DFT results

Task: estimate the r2SCAN+rVV10 result for Ba3SrN4Br2 in P1 (on the lattice of Ba3SrN4I2).
Answer: electronic density of states near the Fermi level (within about 0.2 eV) 0.485 states/eV per atom

Q: What does PET-OMat-S (machine-learned potential) give for SiTe2 in Fdd2?
A: The cell volume per atom is 41 Å³/atom.

Q: What does HSE06+D3 give for solid hydrogen peroxide (HO) in P41212 (+1.6% biaxial strain in the (110) plane)?
A: The lattice constant a is 4.043 Å, the cell length c is 7.745 Å, the density ρ is 1.785 g/cm³, the average distance from each atom to its closest neighbor is 0.992 Å, the minimum distance from H to its nearest neighbors is 0.991 Å and the largest H–ligand distance in the first coordination shell is 0.992 Å.
In experiments on unstrained HO (P41212), a = 4.004, c = 7.832 Å (single crystal, 110 K, neutron diffraction). In experiments on unstrained HO (solid, P41212), the density is 1.6434 g/cm³ (268.7 K).

Task: estimate the GGA-PBEsol result for Fe2GaV in Fm-3m.
Answer: electronic density of states near the Fermi level (within about 0.4 eV) 0.438 states/eV per atom and largest normal-mode wavenumber at the simulation cell's Brillouin-zone center 318.3 cm^-1

Task: estimate the r2SCANh result for stannite Cu2CdSiTe4.
Answer: cell volume per atom 28 Å³/atom

Q: What does HSE03 give for Fe3Co2Ni in P2/m (remark: doubtful: the cell isn't fully relaxed)?
A: The calculated bandgap is 0.0 eV.

Q: What does HSE give for OsSi4Sb4 in P1?
A: The calculated bandgap is 1.5 eV.

Q: What does HSE give for Hf3Al5B in R32?
A: The ΔH_f is -0.2 eV per atom.

Q: What does rVV10 give for CdI2-type SiS2 (+1% strain applied along the [11-20] axis)?
A: The minimum optical phonon frequency ω_min at the Γ point (imaginary modes negative) is 219.6 cm^-1.

Q: What does PET-MAD-S 1.6 (machine-learned potential) give for Nb4AuSiC2 in P-6m2 (remark: without LO-TO splitting)?
A: The maximum zone-center phonon frequency (no LO-TO splitting) is 596 cm^-1.

Task: estimate the B1WC result for Si6GeC5 in P31m (shear strain of +4.5% between the [1-100] and [0001] directions).
Answer: calculated bandgap 2.3 eV

Q: What does r²SCAN give for TiN (biaxially strained by +0.5% in the (001) plane)?
A: The resistivity ρ at 300 K is 17 μΩ-cm.
In the lab, unstrained TiN (rock-salt, Fm-3m) shows a resistivity of 25 μΩ cm.

Q: What does AM05 give for MoRh2Zn in P4/mmm?
A: The electronic density of states near the Fermi level (within about 0.2 eV) is 0.594 states/eV per atom and the avg. Fermi velocity v_F is 5.472 10⁵ m/s.

Q: What does r²SCAN give for LiAlS2 in R-3m?
A: The directionally averaged hole effective mass (harmonic mean) is 0.688 mₑ.

Q: What does r2SCAN+D3(BJ) give for Hf2ZrNbN4 in Pmmm?
A: The electronic density of states near the Fermi level (within about 0.2 eV) is 0.326 states/eV per atom.

Task: estimate the SevenNet-0 (machine-learned potential) result for Sn3Si7 in I-4m2 (biaxially strained by -1% in the (001) plane) (remark: doubtful: it relaxed to a cell whose proportions differ from the given one's by over 8%).
Answer: cell volume per atom 24 Å³/atom

Task: estimate the r²SCAN result for AgCNS in R3m (under uniaxial strain of +1.5% in the [1-100] direction, other dimensions fixed) (remark: without LO-TO splitting).
Answer: maximum zone-center phonon frequency (no LO-TO splitting) 2202 cm^-1
When unstrained AgCNS (C2/c) is measured, the highest zone-centre phonon is 2150 cm⁻¹ (powder, Raman).

Task: estimate the r²SCAN result for monoclinic V6C5 in C2/m.
Answer: density ρ 5.695 g/cm³, average distance from each atom to its closest neighbor 1.959 Å, lattice constant a 5.090 Å, cell parameter along the b axis 8.781 Å, cell length c 5.067 Å and ∠(a, c) of the conventional cell 109.7 deg

Task: estimate the vdW-DF3-opt2 result for Co2TaSi2 in I4/mmm.
Answer: electronic density of states near the Fermi level (within about 0.2 eV) 0.498 states/eV per atom

Q: What does TM give for Ti4RuAlN2 in P-6m2 (remark: doubtful: it includes the strain energy of another functional's geometry)?
A: The ΔH_f is -1.2 eV per atom.

Task: estimate the MACE-MPA-0 (machine-learned potential) result for Ba2SiGe in Amm2.
Answer: Hill-averaged shear modulus G_H 16.18 GPa, Young's modulus E in the Hill approximation 41.05 GPa, VRH Poisson's ratio 0.269, polycrystalline longitudinal elastic wave velocity v_l 3.271 km/s, polycrystalline transverse sound velocity 1.840 km/s and elastic Debye temperature θ_D 190.8 K

Q: What does r²SCAN give for rock-salt CaO in Fm-3m (+3.6% shear strain between [110] and [001])?
A: The average distance from each atom to its closest neighbor is 2.398 Å, the minimum distance from O to its nearest neighbors is 2.398 Å and the largest O–ligand distance in the first coordination shell is 2.398 Å.

Q: What does r²SCAN give for InAl2P2N in Imm2 (remark: doubtful)?
A: The directionally averaged hole effective mass (harmonic mean) is 0.330 mₑ.

Task: estimate the BLYP result for SrZnGa in Imm2.
Answer: electronic density of states near the Fermi level (within about 0.2 eV) 0.452 states/eV per atom

Task: estimate the r2SCAN+SOC result for Sc4As3Se in Pm-3m.
Answer: cell volume per atom 20 Å³/atom

Task: estimate the SCAN+rVV10 result for Hf2TiAl in P4/mmm.
Answer: electronic density of states near the Fermi level (within about 0.2 eV) 0.815 states/eV per atom and avg. Fermi velocity v_F 2.457 10⁵ m/s

Q: What does MACE-MPA-0 (machine-learned potential) give for Lu3Y2GaN6 in P-6m2?
A: The minimum optical phonon frequency ω_min at the Γ point (imaginary modes negative) is 70.63 cm^-1.

Task: estimate the r²SCAN result for SrPbHf2S6 in Imm2.
Answer: directionally averaged hole effective mass (harmonic mean) 0.936 mₑ, Hill-averaged shear modulus G_H 32.15 GPa, Young's modulus E in the Hill approximation 85.09 GPa, largest normal-mode wavenumber at the simulation cell's Brillouin-zone center 430.3 cm^-1, VRH Poisson's ratio 0.324 and polycrystalline longitudinal elastic wave velocity v_l 4.554 km/s

Q: What does AM05 give for Sc2PN in P4/mmm (remark: doubtful: the cell and its end members may not have kept one structure)?
A: The enthalpy of mixing ΔH_mix from the Fm-3m end members ScN and ScP is 400.3 meV/atom.

Task: estimate the r²SCAN result for VW2 in P-3m1.
Answer: electronic density of states near the Fermi level (within about 0.2 eV) 0.508 states/eV per atom, avg. Fermi velocity v_F 6.112 10⁵ m/s, direction-averaged Drude plasma frequency 6.590 eV, ω_p (basal plane) 6.400 eV, Drude plasma frequency for light polarized along c 6.954 eV and directionally averaged resistivity–mean free path product 9.102 10⁻¹⁶ Ω m²

Task: estimate the SevenNet-0+D3(BJ) (machine-learned potential) result for ZrAs2O6F2 in P-3m1.
Answer: minimum optical phonon frequency ω_min at the Γ point (imaginary modes negative) -31.03 cm^-1

Task: estimate the HSE result for TaWMoRh in P4mm.
Answer: minimum optical phonon frequency ω_min at the Γ point (imaginary modes negative) 105.2 cm^-1